Computed values

Crystal & Space group & System & Theory & Remark & Result & observed \\
\hline
L12 TiCo3 & Pm-3m & -1.5% (001) biaxial strain & MEAM (force field) & - & lowest optical phonon at the zone centre (negative if imaginary) 171.7 cm⁻¹ & - \\
TiZnGa2 & C2/m & - & HSE06 & - & density of states within about 0.4 eV of the Fermi level 0.237 states/eV per atom & - \\
FeB4 & Pnnm & - & r2SCAN & - & elastic Debye temperature 1146 K & - \\
Ga4NP2As & Cm & -1.2% (001) biaxial strain & GFN1-xTB (tight binding) & - & energy relative to the unstrained cell 2.303 meV/atom; mean in-plane stress, positive in tension -1.538 GPa & - \\
ZrIn2Ga & I4/mmm & at p = 1.5 GPa & PBEsol+SOC & - & density of states within about 0.2 eV of the Fermi level 0.300 states/eV per atom; mean Fermi velocity 7.228 10⁵ m/s & - \\
ordered Al0.25Sc0.25In0.5N & Cmmm & - & PBEsol & - & mean electron effective mass 0.16 electron masses & - \\
AgCuZnSiTe4 & I-4 & - & HSE06 & - & formation energy -0.3 eV per atom & - \\
3R-TaS2 & R3m & -1% uniaxial strain along [0001] & rVV10 & - & volume 20 Å³ per atom & unstrained TaS2 (Fmm2): volume = 35.06 Å³/atom (diffraction) \\
YNiAuZn & R3m & fixed YNiCuZn cell & HSE06 & - & calculated band gap 0.0 eV & - \\
ordered KI0.25Cl0.25Br0.5 & I-4 & +0.75% (001) biaxial strain & PBEsol & - & lattice constant a 7.504 Å; lattice constant c 14.00 Å; density 2.016 g/cm³; mean distance to the nearest neighbour 3.104 Å; shortest distance from Br to its first shell of neighbours 3.151 Å; longest distance from Br to its first shell of neighbours 3.182 Å & - \\
K2TlAsI6 & R3 & - & PBEsol & doubtful & static dielectric constant 20 & - \\
wurtzite InP & - & -3% (10-10) biaxial strain & PET-OMAD-S (machine-learned potential) & - & volume 25 Å³ per atom & unstrained InP (F-43m): volume = 25.41 Å³/atom (diffraction) \\
Hf3S4Te2 & C2/m & +1% biaxial strain in the (100) plane & HSE06+D3(BJ) & - & density of states within about 0.2 eV of the Fermi level 0.049 states/eV per atom; energy relative to the unstrained cell 1.157 meV/atom; mean in-plane stress, positive in tension 0.772 GPa & - \\
AuAgCl6 & P312 & - & LDA & without LO-TO splitting & highest zone-center phonon frequency 291 cm⁻¹ & - \\
Pb3SnSeS3 & Cm & - & PBEsol & - & bulk modulus 56 GPa & - \\
LuCuAl & P6_3/mmc & - & r2SCAN & - & volume 18 Å³ per atom & - \\
VS2 & P6_3mc & - & BEEF-vdW & doubtful: it relaxed to a cell whose proportions differ from the given one's by over 8% & volume 19 Å³ per atom & - \\
Ag2CdSiS4 & Pmn2_1 & -2.4% (010) biaxial strain & PBEsol & - & calculated band gap 1.0 eV & unstrained Ag2CdSiS4 (Pmn21): band gap = 2.56 eV (powder, diffuse reflectance) \\
Ti3O & R-3c & - & MS0 & - & density of states within about 0.4 eV of the Fermi level 0.677 states/eV per atom & - \\
Mn2F3I & Cm & - & LDA & not the ground state & net magnetic moment 1.7 μB per atom & - \\
Nb3RuN4 & P-3m1 & - & PET-MAD-S 1.6 (machine-learned potential) & - & elastic constant C44 219.5 GPa; Poisson's ratio (Hill average) 0.250; longitudinal speed of sound in a polycrystal 7.608 km/s; transverse speed of sound in a polycrystal 4.392 km/s; elastic Debye temperature 661.0 K & - \\
ordered Ga0.2Al0.8As0.8Sb0.2 & Imm2 & - & PBEsol & doubtful & mean electronic relative permittivity 10.95; mean lattice thermal conductivity at 300 K 27.00 W/(m K); mean lattice thermal conductivity at 300 K with a single isotope of each element 27.26 W/(m K); long-wavelength refractive index (mean over directions) 3.309 & - \\
TiIn & P4/mmm & fixed TiAl cell & PBEsol+DMFT & - & largest lasting moment of a d shell in the paramagnet 0.280 μB; largest instantaneous moment of a d shell 1.670 μB; mass enhancement of the quasiparticles 1.300 & - \\
ordered Ga0.5Al0.5As0.75Sb0.25 & Cmm2 & - & LDA & - & longitudinal speed of sound in a polycrystal 5.083 km/s; transverse speed of sound in a polycrystal 2.875 km/s; elastic Debye temperature 331.4 K & - \\
ScNi4Pb & Cmmm & - & BEEF-vdW & - & lowest optical phonon at the zone centre (negative if imaginary) -51.29 cm⁻¹ & - \\
Ca2In4SO7 & R3m & - & HSE06 & - & calculated band gap 2.7 eV & - \\
ordered Sn0.375Si0.625 & R3m & - & PET-MAD-S 1.6 (machine-learned potential) & - & formation energy 0.2 eV per atom & - \\
BaBi2O4 & C2/m & at p = 1.5 GPa & rVV10 & - & lowest optical phonon at the zone centre (negative if imaginary) 44.14 cm⁻¹ & - \\
Sc5RuAl4 & P4/mmm & - & PBEsol & - & formation energy -0.5 eV per atom & - \\
CaTlO6I & P312 & - & PBEsol & - & bulk modulus 88 GPa & - \\
Ca2H2BrI & P4mm & fixed Sr2H2BrI cell & PBEsol & - & calculated band gap 2.9 eV & - \\
Al6AsN5 & P31m & - & PBEsol & - & volume 12 Å³ per atom & - \\